formula  space group  system  method  remark  volume [Å^3/atom]  expt.
GaGeTe  No. 12  +2.25% strain applied along the [100] axis  rVV10  doubtful: it relaxed to a cell whose proportions differ from the given one's by over 8%  29.5  -
ZrTi4MoN6  No. 156  -  DFT-PBEsol  -  9.8  -
Zr2TaRh  No. 123  -  DFT-PBEsol  -  18.4  -
chalcopyrite ZnGeAs2  No. 122  -  DFT-HSE06  -  22.8  volume 22.40 Å³/atom (diffraction)
Hf3ZrC  Pm-3m  -  DFT (LDA)  -  18.0  -
Si2CGe  No. 156  +2.4% (0001) biaxial strain  DFT-PBEsol  -  15.5  -
Ta2NbSi  No. 40  +0.5% (010) biaxial strain  DFT-HSE06  -  16.6  -
PdNiGe  P4/nmm  +1% uniaxial strain along [001]  DFT (LDA)  -  13.0  -
BeSiSb2  No. 122  -  SCAN+rVV10  -  24.3  -
Pb4SSe2Te  No. 160  under 1.5 GPa pressure  r2SCAN+SOC  -  29.0  -
In2CuSn  Pm  -  DFT-PBEsol  -  21.6  -
Hf3AlN2  No. 71  -  DFT-r2SCAN  -  14.8  -